{"formula": "MgS", "sg": "F-43m", "xc": "LDA", "theoretical electronic band gap [eV]": 3.07}
{"formula": "BiNbTe4 (110) surface", "sg": "Imma, No. 74", "case": "11.4 Å film", "xc": "PBEsol", "theoretical electronic band gap [eV]": 0.00}
{"formula": "CoTi", "sg": "Pm-3m", "case": "(110) surface, 12.5 Å film", "experimental value": "bulk CoTi (Pm-3m): band gap 0 eV (a metal, no gap)", "xc": "RPBE", "theoretical electronic band gap [eV]": 0.00}
{"formula": "Nb2CN", "sg": "R-3m", "case": "(10-10) surface, 3.6 Å film", "xc": "PBE", "theoretical electronic band gap [eV]": 0.00}
{"formula": "LaY3O4I4", "sg": "I4mm, No. 107", "xc": "HSE03", "theoretical electronic band gap [eV]": 4.21}
{"formula": "GaAl2P3", "sg": "P3m1, No. 156", "xc": "HSE06@PBE", "theoretical electronic band gap [eV]": 2.26}
{"formula": "In2AlPAs2 (010) surface", "sg": "Cm, No. 8", "case": "8.4 Å film", "xc": "PBE0@PBE", "theoretical electronic band gap [eV]": 2.55}
{"formula": "ordered HfSnS1.5Se2.5", "sg": "Cm, No. 8", "case": "2D sheet, 2 layers", "xc": "PBE+D3(BJ)", "theoretical electronic band gap [eV]": 0.72}
{"formula": "WAl2 (100) surface", "sg": "Cmmm, No. 65", "case": "7.3 Å film", "xc": "LDA", "theoretical electronic band gap [eV]": 0.00}
{"formula": "SnGe4SeTe4", "sg": "R3m", "case": "(11-20) surface, 8.4 Å film", "xc": "HSE06", "theoretical electronic band gap [eV]": 0.97}
{"formula": "ordered Mg0.4Cd0.4Hg0.2Te0.2Se0.8", "sg": "C2, No. 5", "xc": "HSE06@PBE", "theoretical electronic band gap [eV]": 1.72}
{"formula": "Hf3ZrSe8", "case": "sheet", "xc": "GLLB-SC", "theoretical electronic band gap [eV]": 1.43}
{"formula": "WTiC2 (11-20) surface", "sg": "P-6m2, No. 187", "case": "7.2 Å film", "xc": "PBEsol", "theoretical electronic band gap [eV]": 0.00}
{"formula": "ordered InP0.4As0.4Sb0.2", "sg": "Imm2, No. 44", "xc": "PBE", "theoretical electronic band gap [eV]": 0.00}
{"formula": "ZnSnO3 (001) surface", "sg": "C2/m, No. 12", "case": "17.6 Å film", "experimental value": "bulk ZnSnO3 (R-3): optical gap 3.7 eV (at an unstated temperature, by optical absorption)", "xc": "PBE+U", "theoretical electronic band gap [eV]": 1.57}
{"formula": "3C-SiC (110) surface", "case": "15.5 Å film, hydrogen-capped", "experimental value": "bulk SiC (3C, F-43m): band gap 2.2 eV (298 K)", "xc": "LDA", "theoretical electronic band gap [eV]": 1.63}
{"formula": "ordered Sn0.5Ge0.25Si0.25 (11-20) surface", "sg": "R3m, No. 160", "case": "4.3 Å film, hydrogen-capped", "xc": "r2SCAN+D3(BJ)", "theoretical electronic band gap [eV]": 2.02}
{"formula": "Hf3Se2S4", "case": "sheet", "xc": "HSE06", "theoretical electronic band gap [eV]": 1.67}
{"formula": "Mo3Sn", "case": "thin (0001)-oriented layer, about 9 Å thick, with Ga for the outermost Sn", "xc": "LDA", "theoretical electronic band gap [eV]": 0.00}
{"formula": "Sc2Ge2Se5", "sg": "P-3m1, No. 164", "case": "2D sheet, 2 layers", "xc": "HSE06", "theoretical electronic band gap [eV]": 1.33}
{"formula": "Bi2Te3", "sg": "R-3m", "case": "sheet, 1 layer", "experimental value": "Bi2Te3 (rhombohedral tetradymite, R-3m): band gap 0.14 eV (film, 10 layers, 300 K, ARPES)", "xc": "PBE+D3(BJ)", "theoretical electronic band gap [eV]": 1.06}
{"formula": "MgCuAl2 (001) surface", "sg": "Cmcm, No. 63", "case": "14.1 Å film", "xc": "r2SCAN+rVV10", "theoretical electronic band gap [eV]": 0.00}
{"formula": "rhombohedral BiI3", "experimental value": "optical gap 2.06 eV (the lowest bright exciton, at 50 K, by optical reflectance, on a single crystal)", "xc": "HSE06", "theoretical electronic band gap [eV]": 3.06}
{"formula": "Sn4SeS3", "sg": "Pm-3m", "experimental value": "SnS0.75Se0.25 (alloy, orthorhombic, Pnma): smallest direct gap 1.2 eV (film, UV-Vis transmission)", "xc": "HSE06", "remark": "doubtful: the step to a band edge, which was taken from another method's bands, may not hold here", "theoretical electronic band gap [eV]": 0.00}
{"formula": "ordered MgI0.75Br1.25", "case": "2D sheet", "xc": "HSE06@PBE", "theoretical electronic band gap [eV]": 5.01}
{"formula": "Ti4AgCu (110) surface", "sg": "P4/mmm, No. 123", "case": "6.2 Å film", "xc": "PBEsol", "theoretical electronic band gap [eV]": 0.00}
{"formula": "AgCl", "sg": "P63mc, No. 186", "experimental value": "AgCl (phase not stated): band gap 3.2 eV (50 K)", "xc": "HSE06@PBE", "theoretical electronic band gap [eV]": 2.62}
{"formula": "ordered In0.8Ga0.2P0.4As0.6", "sg": "R3m, No. 160", "xc": "PBEsol", "theoretical electronic band gap [eV]": 0.00}
{"formula": "HfTiO4", "sg": "I-4m2", "case": "(100) surface, 3.9 Å film", "experimental value": "HfTiO4 (orthorhombic, Pbcn): optical gap 3.42 eV (nanostructure, nanocrystalline sputtered film, allowed indirect transition, optical transmission)", "xc": "HSE06", "theoretical electronic band gap [eV]": 5.33}
{"formula": "ScSnSe2I (100) surface", "sg": "I-4m2, No. 119", "case": "6.8 Å film", "xc": "BLYP", "theoretical electronic band gap [eV]": 0.61}
{"formula": "GaAl2PAs2 (11-20) surface", "sg": "P3m1, No. 156", "case": "4.0 Å film", "xc": "PBEsol", "theoretical electronic band gap [eV]": 1.83}
{"formula": "SnGeSSe", "sg": "P21/m", "case": "sheet, 2 layers", "xc": "HSE06@PBE", "remark": "doubtful: the k-points may have missed a band edge, or a crossing of bands", "theoretical electronic band gap [eV]": 1.33}